First-principles data

| formula | symmetry | system | theory | remark | mean atomic volume [Å3/atom] | measured |
|---|---|---|---|---|---|---|
| monoclinic TiTaVSi6 | P2, no. 3 | uniaxial [010] strain of +3% | r2SCAN | - | 14.0 | - |
| rhombohedral Zr3Ge3N8 | R3, no. 146 | - | PBE | - | 13.2 | - |
| A15 V3Si | Pm-3n | -0.5% biaxial strain in the (111) plane | r2SCAN | - | 12.7 | unstrained V3Si (Pm-3n): volume 13.03 Å³/atom (diffraction) |
| BeZnSeTe | P3m1 | -1.5% biaxial strain in the (0001) plane | PET-OMat-S (machine-learned potential) | - | 22.6 | - |
| orthorhombic SrAl2HfO6 | Imm2, no. 44 | - | SevenNet-0 (machine-learned potential) | - | 10.5 | - |
| CdGeP2 | P-4m2 | at 2 GPa | PBE | - | 22.5 | CdGeP2 (I-42d) at ambient pressure: volume 22.15 Å³/atom (diffraction) |
| tetragonal Zr2Ru5FeB2 | P4/mbm, no. 127 | - | PBE | - | 13.3 | - |
| rhombohedral Ti7NbC4 | R3m, no. 160 | (10-10) plane strained biaxially by -2.4% | PBE | - | 13.1 | - |
| tetragonal CSi3 | P-4m2, no. 115 | - | PBE | - | 14.9 | - |
| delafossite AgTaN2 | R-3m, no. 166 | (11-20) plane strained biaxially by +1% | r2SCAN | - | 13.7 | - |
| rock salt SnTe | Fm-3m, no. 225 | - | r2SCAN | - | 32.3 | volume 31.45 Å³/atom (diffraction) |
| cubic LaLi2In | Fm-3m, no. 225 | - | PBEsol | - | 21.7 | - |
| orthorhombic Pb2ZrTiO6 | Pmm2, no. 25 | - | PBE | - | 14.4 | - |
| β-quartz SiO2 | - | (0001) plane strained biaxially by -1.5% | BKS (force field) | - | 13.7 | unstrained SiO2 (P6222): volume 13.23 Å³/atom (diffraction) |
| orthorhombic Fe4Co3Ni | Cmmm, no. 65 | uniaxial [010] strain of +1.5% | SevenNet-0 (machine-learned potential) | doubtful: it relaxed to a cell whose proportions differ from the given one's by over 8% | 11.5 | - |
| tetragonal VHfZrNbO8 | I-4, no. 82 | at a pressure of 3 GPa | r2SCAN | - | 10.6 | - |